Computed values

[rev-vdW-DF2] MoSeTe [P-6m2]: volume = 22.8 Å³/atom
[PBE] Li4PbSe2I2 [P4/mmm]: elastic constant C13 = 14.60 GPa, elastic constant C33 = 33.62 GPa, elastic constant C44 = 8.58 GPa, Poisson's ratio (Hill average) = 0.290, longitudinal speed of sound in a polycrystal = 3.018 km/s, transverse speed of sound in a polycrystal = 1.641 km/s
[PBEsol] PdCo3 [R-3m], biaxial ε∥ = -2.25%, (0001) plane: density of states within about 0.2 eV of the Fermi level = 1.104 states/eV per atom, mean Fermi velocity = 3.026 10⁵ m/s, spin polarisation near the Fermi level = -69.44 %, largest spin moment on one atom = 1.741 μB
[PET-OMAD-S (machine-learned potential)] WPN3 [Amm2], biaxial ε∥ = +2%, (010) plane: volume = 13.7 Å³/atom
[vdW-DF-cx] Cd2PbP2 [P-4m2], cell parameters taken from Mg2PbP2: calculated band gap = 0.00 eV
[HSE06] neodymium monosulfide [Fm-3m]: magnetic moment = 1.62 μB/atom
[PBE] CdMnSe2 [R-3m], -0.75% [0001] uniaxial strain: density of states within about 0.4 eV of the Fermi level = 0.142 states/eV per atom, largest spin moment on one atom = 4.255 μB, energy relative to the unstrained cell = 0.274 meV/atom, uniaxial stress, positive in tension = -0.549 GPa
[HSE06@PBE] AlBiO4 [I-4]: calculated band gap = 3.24 eV
[PBE] MnNiPI [P3m1]: magnetic moment = 0.76 μB/atom
[optB88-vdW] PtNi6 [R-3m], moments aligned ferromagnetically: magnetic moment = 0.58 μB/atom
[PBEsol] SnSi3S8 [Pmmm]: density = 3.385 g/cm³, mean distance to the nearest neighbour = 2.293 Å, lattice constant a = 3.422 Å, lattice constant b = 8.091 Å, lattice constant c = 8.141 Å, mean distance from the S site to its first shell of neighbours = 2.338 Å
[PBE+D3(BJ)] Se3Cl2 [P21/c], -1.2% uniaxial strain along [100] (remark: doubtful): electron effective mass = 0.91 m_e
[PBEsol] CoAg2Cu [P2/m], biaxial ε∥ = -0.8%, (010) plane (remark: doubtful): strain normal to the (010) plane = 0.665 %
[PBEsol] LiSbS2 [P3m1]: hole mass (harmonic mean over directions) = 0.120 m_e
[PBE0] Si4Ge3Sn [Cm]: calculated band gap = 1.47 eV
[PBE] IGZO [R3m] (remark: doubtful): hole mass (harmonic mean over directions) = 0.995 m_e
[optB88-vdW] RuCo2Si6 [P-3m1], biaxial ε∥ = +1%, (11-20) plane: calculated band gap = 0.00 eV
[PBE+D3(BJ)] W3TiS4Se4 [P-6m2]: density of states within about 0.4 eV of the Fermi level = 0.185 states/eV per atom
[PBE] HfZrO4 [Pc], -1% biaxial strain in the (001) plane: calculated band gap = 3.88 eV
[PBEsol] InGa2P3 [Imm2], at 2 GPa: volume = 21.2 Å³/atom
[HSE06@PBE] Y3Sn6N11 [P4bm]: calculated smallest direct gap = 1.997 eV
[HSE06] CrAlO2Cl2 [Pmm2], +3% [010] uniaxial strain, lateral dimensions fixed: magnetic moment = 0.50 μB/atom
[r2SCAN] hafnium disilicide [P6/mmm]: volume = 16.2 Å³/atom [expt.: HfSi2 (Cmcm): volume = 16.23 Å³/atom (diffraction)]
[RPBE+D3] LiF [Fm-3m], +1% biaxial strain in the (001) plane, other dimensions held: lowest optical phonon at the zone centre (negative if imaginary) = 220.3 cm⁻¹, mean electronic relative permittivity = 1.988, long-wavelength refractive index (mean over directions) = 1.410, birefringence (extraordinary less ordinary index) = 0.000 [expt.: unstrained LiF (Fm-3m): electronic permittivity = 1.96, refractive index = 1.39 (average index)]